First-principles data

RbNiF₃ (rubidium nickel fluoride) in Pm3̄m by LDA => volume 12.4 Å³ per atom [experimental value: RbNiF3 (P63/mmc): volume = 14.09 Å³/atom (diffraction)]
Sc₂TaNbN₄ in P6̄m2, P-6m2 order with 20% unlike pairs by PET-OMAD-S (machine-learned potential) => volume 10.7 Å³ per atom
KCa₄AsO₃ in P6̄m2 by r2SCAN => lattice constant a 7.402 Å, lattice constant c 4.548 Å, density 2.480 g/cm³, mean distance to the nearest neighbour 2.376 Å
NbWAl10 in P312, +1% biaxial strain in the (0001) plane by PBE (remark: doubtful) => density of states within about 0.4 eV of the Fermi level 0.306 states/eV per atom
CuPt-ordered InAlP₂, -1.5% biaxial strain in the (0001) plane by TPSS => volume 22.8 Å³ per atom
Pd₄GeSi₃ in Pm by PBE => density of states within about 0.2 eV of the Fermi level 0.297 states/eV per atom
In₄S₅Se in C2, -0.5% uniaxial strain along [100] by LDA => volume 21.9 Å³ per atom
K₂BaSnO₄ in C2/m, +1.2% biaxial strain in the (100) plane by SevenNet-l3i5+D3(BJ) (machine-learned potential) => volume 17.7 Å³ per atom
Tb₂CoGe₂ in C2/m by PBE => lattice constant a 10.52 Å, lattice constant b 4.201 Å, lattice constant c 10.25 Å, β of the conventional cell 117.6 ° [experimental value: a = 10.528, b = 4.206, c = 10.189 Å (polycrystal, X-ray powder diffraction, on the paper's own axes)]
wurtzite indium arsenide, -1% biaxial strain in the (0001) plane by HSE06 => calculated band gap 0.53 eV [experimental value: InAs (wurtzite, P63mc): band gap = 0.48 eV (nanostructure, 10 K, polarized photocurrent spectroscopy)]
TaNbW₂C₄ in P2/m, +0.5% biaxial strain in the (100) plane by PBE => calculated band gap 0.00 eV
TiSn in P3̄m1 by PBE => density 5.660 g/cm³, mean distance to the nearest neighbour 2.773 Å, lattice constant a 4.409 Å, lattice constant c 5.806 Å, mean distance from the Ti site to its 4 nearest neighbours 2.849 Å
InGaTe₂ in I4/mcm, +3.6% biaxial strain in the (001) plane, other dimensions held by PBEsol => lowest optical phonon at the zone centre (negative if imaginary) -39.41 cm⁻¹
Sn₃SiO₈ in C2/m, +1% biaxial strain in the (001) plane by r2SCAN => longest distance from Sn to its first shell of neighbours 2.111 Å, strain normal to the (001) plane -1.125 %
Nb₅Ga₁₃ in Cmmm, -3% uniaxial strain along [001], other dimensions held by PBE => mean distance to the nearest neighbour 2.648 Å, shortest distance from Ga to its first shell of neighbours 2.608 Å, longest distance from Ga to its first shell of neighbours 3.212 Å
CuAl in P4/mmm by PET-OMat-S (machine-learned potential) (remark: doubtful: it relaxed to a cell whose proportions differ from the given one's by over 8%) => volume 13.3 Å³ per atom [experimental value: CuAl (C2/m): volume = 14.03 Å³/atom (diffraction)]
rock-salt scandium nitride in Fm3̄m, +2.4% uniaxial strain along [110], other dimensions held by PBE => calculated band gap 0.00 eV [experimental value: unstrained ScN (rock salt, Fm-3m): band gap = 1.2 eV (ARPES)]
Na₃AlP₂ in C2/c, -4.5% biaxial strain in the (001) plane, other dimensions held by LDA => calculated band gap 1.42 eV
MgHg₂O₃ in Cmc2₁ by MACE-MPA-0 (machine-learned potential) => shear modulus (Hill average) 21.70 GPa, Young's modulus (Hill average) 60.57 GPa, Poisson's ratio (Hill average) 0.396, longitudinal speed of sound in a polycrystal 3.929 km/s, transverse speed of sound in a polycrystal 1.633 km/s, elastic Debye temperature 217.8 K
rock-salt titanium carbide, at 8 GPa by LDA => density of states within about 0.2 eV of the Fermi level 0.146 states/eV per atom
Li₃SbO₄ (lithium orthoantimonate) in I4/mmm by PBE => mean electron effective mass 0.53 electron masses
PAsO4 in Pnma by PBE+rVV10L => hole mass (harmonic mean over directions) 3.099 m_e
zircon-type yttrium arsenate, +1.6% uniaxial strain along [100] by r2SCAN => volume 13.3 Å³ per atom [experimental value: unstrained YAsO4 (I41/amd): volume = 12.40 Å³/atom (diffraction)]
rock-salt potassium bromide by optB88-vdW => hole mass (harmonic mean over directions) 1.253 m_e